Formula, Symmetry, Case, observed, Functional, Remark, Volume [Å3/atom]
SrHfP₂, R3̄m, at 2 GPa, -, PBEsol, -, 21.4
rutile niobium dioxide, -, -, NbO2 (I41/a): volume = 11.69 Å³/atom (diffraction), vdW-DF2, -, 12.6
FeB-type titanium monosilicide, Pnma, +3% uniaxial strain along [010], -, MACE-MPA-0 (machine-learned potential), -, 14.9
ordered Hf₀.₅Ti₀.₅O₂, P2₁, +3% uniaxial strain along [001], -, PET-OMat-S (machine-learned potential), -, 11.0
CuInGeSe₄, I4̄, -2% biaxial strain in the (001) plane, -, PBE+D3(BJ), -, 24.7
La₂TiFeO₆, R3̄, +1% biaxial strain in the (0001) plane, -, SevenNet-l3i5 (machine-learned potential), -, 12.8
Cs2PbClF6, Fm-3m, -, -, LDA, -, 20.2
calcium zirconate, Cm, -, CaZrO3 (Pm-3m): volume = 12.99 Å³/atom (diffraction), vdW-DF2, -, 14.1
La₂LuAl₃O₉, Cmmm, at 1.5 GPa, -, r2SCAN, -, 10.4
ordered Cd₀.₅Hg₀.₅S, R3m, -0.5% uniaxial strain along [11-20], -, PBE, -, 26.4
Cu2O, Pn-3m, -, volume = 12.96 Å³/atom (diffraction), PBEsol, -, 12.6
Cd₄HfSnO₈, P2/m, at 2.5 GPa, -, r2SCAN, -, 12.7
B2 TiRu, Pm3̄m, +1.2% biaxial strain in the (111) plane, unstrained TiRu (Pm-3m): volume = 14.47 Å³/atom (diffraction), MACE-MPA-0 (machine-learned potential), -, 14.7
NdCo₉Si₄, I4/mcm, -, -, PBE, -, 12.2
BaTi2HfO6, R3, -, -, PBE, doubtful, 12.8
NiIn₂SnO₆, P6̄m2, -, -, PET-OMat-S (machine-learned potential), -, 13.0
C₃Si₅, R3m, -, -, PET-OMAD-S (machine-learned potential), -, 12.3
gamma-germanium telluride, -, -, GeTe (Fm-3m): volume = 27.16 Å³/atom (diffraction), rev-vdW-DF2, -, 27.1
Ag2PbGeS4, Fmm2, -, -, PBEsol, -, 23.2
MgLa₂O₄, I4/mmm, -0.8% biaxial strain in the (001) plane, -, PBEsol, -, 13.2
ordered NbAs₀.₅P₁.₅, Cm, -2.25% uniaxial strain along [001], -, PBE, -, 16.5
SnCSi₆, R3m, +1.5% biaxial strain in the (0001) plane, -, PET-OMat-S (machine-learned potential), -, 19.5
MnCoSn₄, I422, -, -, PBE, doubtful, 19.4
ordered Ca₀.₅Sr₀.₅ZrO₃, P4/mmm, at 5 GPa, -, PET-OMAD-S (machine-learned potential), -, 13.5